Calculated properties

Co2Pt2Ni3Al7 [P4/mmm, no. 123], cell parameters taken from Ir2Pt2Ni3Al7 | MACE-MPA-0 (machine-learned potential) | bulk modulus: 136 GPa
C26H16O2 [P2_1/c, no. 14] | r2SCAN+D3(BJ) | volume: 10 Å³ per atom [measured: volume 10.26 Å³/atom (296 K, diffraction)]
MgZn4Se2Te3 [R3m, no. 160] | DFT-PBEsol | volume: 27 Å³ per atom
cubic perovskite BaBiO3, external pressure of 2 GPa | vdW-DF2 | density of states within about 0.2 eV of the Fermi level: 0.182 states/eV per atom | shear modulus (Hill average): 57.33 GPa | Young's modulus (Hill average): 145.5 GPa | elastic constant C11: 203.8 GPa | elastic constant C12: 55.46 GPa | elastic constant C44: 48.21 GPa
ZnSeO4 [I41/a] | r2SCAN+D3(BJ) | calculated band gap: 2.8 eV
HfSiO4 [Cmmm, no. 65], (010) biaxial strain, ε = +1.2% | AM05 | calculated band gap: 1.8 eV [measured: unstrained HfSiO4 (amorphous): band gap 6.0 eV]
C2N4O4S3 [C2/c, no. 15], external pressure of 4.5 GPa | SCAN+rVV10 | mean electron effective mass: 2.25 electron masses
ScGaO3 [Pmn2_1, no. 31] | MACE-MPA-0+D3(BJ) (machine-learned potential) | formation energy: -2.7 eV per atom
1T-NbS2, -1% axial strain in the [11-20] direction | GFN1-xTB (tight binding) | density of states within about 0.2 eV of the Fermi level: 1.094 states/eV per atom | mean Fermi velocity: 2.122 10⁵ m/s | energy relative to the unstrained cell: 0.292 meV/atom | uniaxial stress, positive in tension: -0.934 GPa
TaW3Se8 [P-6m2, no. 187], +2% axial strain in the [11-20] direction | rev-vdW-DF2 | calculated band gap: 0.0 eV
Ru4CoIr7 [C2, no. 5], -3.6% axial strain in the [010] direction | DFT-PBEsol | density of states within about 0.4 eV of the Fermi level: 0.963 states/eV per atom | energy relative to the unstrained cell: 37.58 meV/atom | uniaxial stress, positive in tension: -25.96 GPa
GaAlBP3 [Cm] | DFT-PBEsol | volume: 17 Å³ per atom